Calculated properties

Calculations on ScGa2InN4 in P3m1 with DFT (PBEsol) yield a V/N of 13.1 A^3/atom. With GFN1-xTB (tight binding), we obtain for SiGe in Cm a V/N of 23.1 A^3/atom. With PET-MAD-S 1.6+D3(BJ) (machine-learned potential), we obtain for CdHgTe2 in P3m1 (+1.5% biaxial strain in the (0001) plane) a V/N of 35.4 A^3/atom. With DFT (PBE), we obtain for Pd3Li2SC8 in R-3m a V/N of 16.5 A^3/atom. Calculations on Cd2ScKF8 in Cm with MACE-MPA-0 (machine-learned potential) yield a V/N of 19.0 A^3/atom. Calculations on VTl3Se4 in I-43m (biaxial ε_∥ = -1.5%, (001) plane) with DFT-LDA yield a V/N of 26.6 A^3/atom. With MACE-MPA-0 (machine-learned potential), we obtain for beta-SrBr2 in Fm-3m a V/N of 34.3 A^3/atom. Experimentally, SrBr2 (P4/n) has a volume of 32.08 Å³/atom (diffraction). Calculations on MnPtNi6 in Fm-3m (-0.75% uniaxial strain along [001]) with DFT (PBEsol) yield a V/N of 11.3 A^3/atom. With DFT (PBEsol), we obtain for CoVSi in Pnma (biaxial ε_∥ = -3%, (001) plane) a V/N of 11.2 A^3/atom. Measurements on unstrained CoVSi (Pnma) find a volume of 12.23 Å³/atom (293 K, diffraction). With PET-OMAD-S (machine-learned potential), we obtain for In3PdNi2 in Cmmm (at a pressure of 3 GPa) a V/N of 17.4 A^3/atom. With PET-OMat-S (machine-learned potential), we obtain for WHfC2 in R-3m a V/N of 11.4 A^3/atom. Calculations on wurtzite GeC in P63mc (at 4.5 GPa) with r2SCAN+D3(BJ) yield a V/N of 11.6 A^3/atom. Calculations on Ga2NP in P3m1 with DFT-LDA yield a V/N of 15.3 A^3/atom. Calculations on GeBi3SbSe7 in P3m1 with rev-vdW-DF2 yield a V/N of 27.5 A^3/atom. Calculations on PdPtSi2 in Pmc2_1 (uniaxial strain ε = -0.75% along [010]) with DFT (PBE) yield a V/N of 15.2 A^3/atom. With DFT (PBE), we obtain for Ag2Al3 in P-3m1 (-1.5% uniaxial strain along [0001]) a V/N of 18.1 A^3/atom. With PET-OMat-S (machine-learned potential), we obtain for RuFeCr2N in P4/mmm (biaxial ε_∥ = +2%, (110) plane) a V/N of 11.1 A^3/atom. With DFT (PBE), we obtain for SnCo2Er6 in Immm a V/N of 24.4 A^3/atom. Calculations on NbHf2O6 in P-3m1 with DFT (PBEsol) yield a V/N of 10.4 A^3/atom. With GFN1-xTB (tight binding), we obtain for rock-salt lead(II) telluride (at a pressure of 2 GPa) a V/N of 29.6 A^3/atom. Experimentally, PbTe (Fm-3m) at ambient pressure has a volume of 33.60 Å³/atom (diffraction). Calculations on Pt8Ge3Si5 in Pm (uniaxial strain ε = -1% along [100]) with DFT (PBE) yield a V/N of 15.9 A^3/atom. Calculations on AlZnEuP2 in P2_1/m (uniaxial strain ε = +0.75% along [010]) with SevenNet-0 (machine-learned potential) yield a V/N of 20.3 A^3/atom. Calculations on GeSi5N8 in Pm with GFN1-xTB (tight binding) yield a V/N of 11.6 A^3/atom. With DFT (PBEsol), we obtain for SnGe in P3m1 (biaxial ε_∥ = +2%, (0001) plane) a V/N of 29.5 A^3/atom. With DFT (PBE), we obtain for Ti2PbBaO6 in Cm a V/N of 13.4 A^3/atom. With DFT (PBEsol), we obtain for ThCr2Si2-type Co2LaP2 a V/N of 15.4 A^3/atom. Calculations on PbYbSe2 in R-3m with DFT (PBEsol) yield a V/N of 26.6 A^3/atom. With CHGNet 0.3.0 (machine-learned potential), we obtain for B1 hafnium mononitride (at a pressure of 4 GPa) a V/N of 11.5 A^3/atom. In the lab, HfN (Fm-3m) at ambient pressure shows a volume of 11.53 Å³/atom (diffraction). Calculations on HfCrO2 in P321 with CHGNet 0.3.0 (machine-learned potential) yield a V/N of 12.3 A^3/atom. With DFT (PBEsol), we obtain for FeB (iron monoboride) in Pnma (biaxial ε_∥ = -1%, (001) plane) a V/N of 7.6 A^3/atom. As measured, unstrained FeB (Pnma) has a volume of 8.23 Å³/atom (300 K, diffraction). With DFT (PBE), we obtain for Mn5FeSn2 in Amm2 (+1.2% biaxial strain in the (010) plane) a V/N of 14.0 A^3/atom. With DFT (PBEsol), we obtain for LiNbO3 (LN) in Pna2_1 a V/N of 10.5 A^3/atom. As measured, LiNbO3 (R3c) has a volume of 10.62 Å³/atom (300 K, diffraction).